First-principles data

| Crystal | Symmetry | Theory | Calculated electronic band gap [eV] | measured |
|---|---|---|---|---|
| Pb2WO5 | C2/m | r2SCAN+U | 3.36 | optical gap = 3.9 eV (at an unstated temperature, by ultraviolet and visible reflectance, on a powder) |